Crystal  Space group  Case  Method  Remark  Result  measured
ZnSr₂N₂  I4/mmm, No. 139  -  r2SCAN  -  calculated largest energy gap near the Fermi level 1.098 eV; calculated HOMO-LUMO gap 1.098 eV  -
Mn4Cu  R-3m  (10-11) surface, 4.2 Å film  PBEsol  doubtful  surface energy σ 3.16 J/m2  -
(110)-oriented SnMgNi₂ surface  Fm-3m, No. 225  8.6 Å thick film  PBE  -  density of electronic states g(E) within roughly 0.2 eV on either side of the Fermi level 0.566 states/eV per atom  -
Fe  Fm-3m, No. 225  -  PBEsol  doubtful  mean atomic volume 9.9 Å^3/atom  volume = 11.58 Å³/atom (diffraction)
Ga3AlIn2N6  P31m  -  PBEsol+D3  -  hole effective mass m_h* harmonically averaged over directions 0.385 m_e; formation energy referenced to the P3m1 phases of GaAlN₂ and GaInN₂ -19.02 meV/atom  -
diamond-cubic Ge  Fd-3m  -  GFN1-xTB (tight binding)  -  mean atomic volume 24.4 Å^3/atom  volume = 22.64 Å³/atom (298 K, diffraction)
In3Al2As2Sb3  Imm2  (100) surface, 6.7 Å film  rev-vdW-DF2  -  E_vac − E_CBM 4.60 eV  -
In5PAs4  I-4m2  -  PET-MAD-S 1.6 (machine-learned potential)  without LO-TO splitting  ω_max(Γ) 302 cm^-1  -
ScCl3  -  sheet  PBE  -  E_vac − E_CBM 4.29 eV  -
(001)-oriented FeB-type HfSi surface  -  13.1 Å thick film  revPBE  -  vacuum work function 3.93 eV  -
3R-NbSe₂  -  nanosheet, 3 monolayers  rev-vdW-DF2  -  energy of cleavage 0.43 J/m2  -
kesterite-type SnZnCu₂S₄  -  neutral native Sn interstitial (Snᵢ), 32-atom host supercell, chemical potentials taken from the elemental phases  PBEsol  -  ΔE_f 2.35 eV  -
(11-20)-oriented RuMo surface  P-6m2, No. 187  8.2 Å thick film  PBEsol  -  vacuum work function 4.25 eV  -
Al₆CoIr₅  Cmmm, No. 65  neutral Al on the Ir site (Al_Ir) (site 3 of 3), 36-atom host supercell, chemical potentials taken from the elemental phases  r2SCAN  doubtful: it includes the strain energy of another functional's geometry  ΔE_f 2.40 eV  -
Ni₂CdBr₆  C2/m, No. 12  nanosheet, 1L  PET-OMat-S (machine-learned potential)  doubtful: it includes the strain energy of another functional's geometry  formation energy per atom -0.67 eV atom⁻¹  -
In5AlP6  Pm  As substituting for P (site 3 of 6), 1 in 12  HSE06@PBE  -  calculated largest energy gap near the Fermi level 1.305 eV; calculated HOMO-LUMO gap 1.305 eV  -